A two-dimensional crystal of MnFeTe<sub>2</sub> (space group P-4m2, tetragonal) (1L nanosheet) was studied in DFT-LDA, where its net spin moment equals 1.0 μB per atom.
Within HSE, PbBr<sub>2</sub> (space group R-3m, rhombohedral) is found to have a calculated bandgap energy of 3.4 eV. When PbBr2 (Pnma) is measured, the optical gap is 3.93 eV (8 K, two-photon excitation spectroscopy).
WReS4 (space group Cm) was studied in LDA+SOC, where its N(E) within ~0.2 eV of E<sub>F</sub> equals 0.418 states/eV per atom.
A N atom occupying an O lattice site (NO) (site 1 of 3) in Si<sub>2</sub>GeO<sub>6</sub> (space group C2, monoclinic) (dopant: N, 4.17%) was studied in r²SCAN, where its calculated width of the largest electronic gap close to E<sub>F</sub> equals 2.611 eV and its calculated energy gap between occupied and unoccupied states equals 1.935 eV.